Calculated properties

We ran B3LYP on rhombohedral ScBiSe2Te (R3m, rhombohedral) and found that its calculated direct gap E_g,dir is 1.448 eV. When Mg2Hg2SeTe3 (Fmm2) is calculated with PET-OMAD-S (machine-learned potential), the atomic volume is 32.2 Å^3/atom. We ran PBE+D3(BJ) on 2H-WSe2 (under biaxial strain of +1.6% in the (0001) plane, other dimensions fixed) and found that its static k value is 13.3. In experiments on unstrained WSe2 (P63/mmc), the static permittivity is 16 (in the basal plane). We ran WC on NiAs-type MoN (P6_3/mmc, hexagonal) ((11-20) biaxial strain, ε = +0.75%) and found that its atomic volume is 10.0 Å^3/atom. Experiment gives unstrained MoN (P63mc) a volume of 10.01 Å³/atom (diffraction). We ran r2SCAN on tetragonal SrCaZr2O6 (P4/mmm, tetragonal) and found that its conduction-band effective mass is 0.53 m_e. When monoclinic ordered Ge0.25Si0.75O2 (C2, monoclinic) ((100) biaxial strain, ε = +1%) is calculated with LDA, the atomic volume is 14.0 Å^3/atom. When rhombohedral PbBrI (R3m, rhombohedral) ((0001) biaxial strain, ε = +2.4%) is calculated with rev-vdW-DF2, the lattice parameter a is 4.604 angstrom, the c is 19.49 angstrom, the calculated density is 5.764 g/cc, the average nearest-neighbour interatomic distance is 3.140 angstrom, the shortest Br–X distance (X in the first shell) is 3.082 angstrom and the maximum first-shell Br–neighbour separation r_max is 3.082 angstrom. We ran EDIP (force field) on 6H-SiC (P6_3mc, hexagonal) (initial space group P63mc) and found that its energy relative to the P3m1 phase is 0.00 meV atom⁻¹. We ran PBE on CrB-type YSi and found that its calculated density is 4.481 g/cc, its average nearest-neighbour interatomic distance is 2.728 angstrom, its lattice parameter a is 4.280 angstrom, its cell length b is 10.56 angstrom, its c is 3.837 angstrom and its average distance from the Y site to its 15 nearest neighbors is 3.371 angstrom. Experimentally, YSi (Cmcm) has a density of 4.53 g/cm³ (X-ray) and a = 4.251, b = 10.526, c = 3.826 Å (on the paper's own axes). We ran PBEsol on hexagonal Na3Sb (P6_3/mmc, hexagonal) (under uniaxial strain of +1% in the [1-100] direction) and found that its energy difference ΔE with respect to the unstrained lattice is 0.131 meV atom⁻¹ and its applied uniaxial stress (σ > 0 for tension) is 0.369 GPa. When tetragonal InY2AlN4 (P-4m2, tetragonal) is calculated with PBE, the atomic volume is 15.2 Å^3/atom. When HfZrO4 (Pmmn) is calculated with PET-MAD-S 1.6 (machine-learned potential), the atomic volume is 11.2 Å^3/atom. We ran PET-OMat-S (machine-learned potential) on monoclinic Pb6S5Se (C2/m, monoclinic) ((100) biaxial strain, ε = -1.5%) and found that its energy difference ΔE with respect to the unstrained lattice is 3.531 meV atom⁻¹ and its mean biaxial stress (tension positive) is -1.392 GPa. When rhombohedral RuCoSi4 (R-3m, rhombohedral) (at 16 GPa) is calculated with PBEsol, the lattice parameter a is 3.682 angstrom, the c is 38.80 angstrom, the calculated density is 5.957 g/cc, the average nearest-neighbour interatomic distance is 2.274 angstrom, the shortest Ru–X distance (X in the first shell) is 2.364 angstrom and the maximum first-shell Ru–neighbour separation r_max is 2.462 angstrom. We ran PET-OMAD-S (machine-learned potential) on monoclinic Al6P5As (Pm, monoclinic) and found that its bulk modulus B_0 is 80 GPa. We ran rigid-ion Morse (force field) on B3 ZnO (under uniaxial strain of -0.8% in the [111] direction) and found that its energy difference ΔE with respect to the unstrained lattice is 0.412 meV atom⁻¹ and its applied uniaxial stress (σ > 0 for tension) is -1.420 GPa. When zinc-blende AlAs (F-43m) is calculated with LDA, the ΔH_f is -0.47 eV/atom. Experimentally, AlAs (F-43m) has a formation enthalpy of -28 kcal/mol. We ran r2SCAN on monoclinic Ni3PtSi4 (Pm, monoclinic) (under uniaxial strain of +1.2% in the [001] direction) and found that its calculated band gap is 0.00 eV. When rhombohedral ordered Sn0.5Ge2.5N4 (R-3m, rhombohedral) (under biaxial strain of -2.4% in the (11-20) plane, other dimensions fixed) is calculated with PBEsol, the energy difference ΔE with respect to the unstrained lattice is 22.84 meV atom⁻¹ and the mean biaxial stress (tension positive) is -14.94 GPa. When orthorhombic ordered Hf0.5Zr0.5Si (Cmmm, orthorhombic) is calculated with PBEsol (remark: doubtful), the mean carrier speed at the Fermi energy is 4.408 10⁵ m/s. We ran GW (G₀W₀@PBEsol) on SnSiO4 (Cmmm) (on the lattice of SnGeO4) and found that its calculated direct gap E_g,dir is 2.279 eV. We ran rev-vdW-DF2 on tetragonal Ba2TiZrO6 (P4/mmm, tetragonal) (under uniaxial strain of -2% in the [100] direction) and found that its calculated direct gap E_g,dir is 2.246 eV. When cubic ZrIn3 (Pm-3m, cubic) is calculated with PET-MAD-S 1.6 (machine-learned potential), the bulk modulus B_0 is 67 GPa. When cubic BaCaYAsO6 (F-43m, cubic) is calculated with MACE-MPA-0 (machine-learned potential) (remark: without LO-TO splitting), the highest-frequency Γ mode without LO–TO splitting is 740 cm-1.